Calculated properties

## Ga2LiCsBr6 (R3)
r2SCAN meta-GGA results
electronic part of the relative permittivity at the r²SCAN level: 3.11

## KTi4C2O3 (R-3m)
r2SCAN meta-GGA results
ΔH_f: -2.04 eV per atom

## hexagonal Li3Sb (P63/mmc)
DFT (PBE) results
ΔH_f: -0.64 eV per atom

## ScGdGe (I4/mmm)
DFT (PBE) results
largest local moment: 7.20 μB
saturation magnetic polarisation J_s: 1.28 T
absolute spin polarisation at the Fermi level: 26 %
energetic preference for ferromagnetism over the lowest-lying alternative ordering: 21 meV per magnetic atom
experimental value: net moment = 2.37 μB/atom (from the magnetisation at 70 kOe)

## HfIBr2 (Pm)
HSEsol results
calculated direct gap E_g^dir: 0.92 eV
D_calc: 5.44 g/cm^3
energy relative to competing phases: 2 meV per atom

## WOs2Be (Fm-3m)
r2SCAN meta-GGA results
ΔH_f: -0.10 eV per atom

## Gd2MgAu2 (P4/mbm)
r2SCAN meta-GGA results
calculated band gap E_g: 0.00 eV

## SnMg3 (Pm-3m)
DFT (PBE) results
total magnetic moment per atom: 0.00 Bohr magnetons per atom